Calculated properties

formula & space group & observed & functional & remark & volume [Å³ per atom] \\
\hline
TiVCrMn & P4mm & - & SevenNet-0 (machine-learned potential) & - & 12.7 \\
Fe2C & Pbcm & - & SevenNet-0 (machine-learned potential) & - & 9.0 \\
In2Te & P-3m1, trigonal & - & DFT (r2SCAN) & - & 31.2 \\
TiCoSi & P-62m & - & SevenNet-0 (machine-learned potential) & - & 13.0 \\
K2MnHgCl6 & P-1 & - & DFT (PBEsol) & not the ground state & 25.4 \\
Sc6GeSe2S3 & C2/m, monoclinic & - & DFT (r2SCAN) & - & 19.1 \\
Ag2Zn2Sn & P4/mbm, tetragonal & - & DFT (r2SCAN) & - & 18.2 \\
CdZn4Se4Te & Imm2, orthorhombic & - & MACE-MPA-0+D3(BJ) (machine-learned potential) & - & 25.0 \\
HoCuAs2 & P4/nmm, tetragonal & volume = 18.34 Å³/atom (diffraction) & MACE-MPA-0 (machine-learned potential) & - & 18.8 \\
K2Sn4Se5S3 & P1, triclinic & - & DFT (r2SCAN) & - & 32.2 \\
TaSn2S3Te3 & Cm & - & rev-vdW-DF2 & - & 27.2 \\
Ta5Cr & Cmmm & - & r2SCAN+rVV10 & - & 16.8 \\
Cu4InSn2Bi & Pmm2, orthorhombic & - & DFT (r2SCAN) & - & 19.2 \\
Sc3CoAg2 & Cmmm, orthorhombic & - & DFT (r2SCAN) & - & 18.2 \\
KAg3F6 & Cmmm & - & PET-MAD-S 1.6 (machine-learned potential) & - & 16.6 \\
SrCa3AgPd3 & Pmm2 & - & DFT (r2SCAN) & - & 23.5 \\